{"compound": "BaSrLa4Zn2O10", "space_group": "I422", "method": "DFT-r2SCAN", "volume [Å³ per atom]": 15.1}
{"compound": "HfSeH2", "space_group": "R3m", "system": "-0.75% (0001) biaxial strain", "method": "vdW-DF3-opt1", "volume [Å³ per atom]": 11.7}
{"compound": "BaTeF6", "space_group": "Fm-3m", "method": "WC", "volume [Å³ per atom]": 25.4, "lab value": "BaTeF6 (Fdd2): volume = 16.11 Å³/atom (diffraction)"}
{"compound": "In4GeSb2S", "space_group": "I-42m", "method": "MS1", "volume [Å³ per atom]": 31.6}
{"compound": "Au2AgCuIn2", "space_group": "C2", "method": "DFT-r2SCAN", "volume [Å³ per atom]": 18.4}
{"compound": "lutetium fluoride (LuF3)", "space_group": "P-3m1", "method": "DFT-PBEsol", "volume [Å³ per atom]": 13.8}
{"compound": "ordered GaP0.5Sb0.5", "space_group": "Cm", "method": "PET-OMAD-S (machine-learned potential)", "volume [Å³ per atom]": 23.9}
{"compound": "Zn2SSe", "space_group": "I-42d", "system": "-1% biaxial strain in the (110) plane", "method": "Stillinger-Weber (force field)", "volume [Å³ per atom]": 21.2}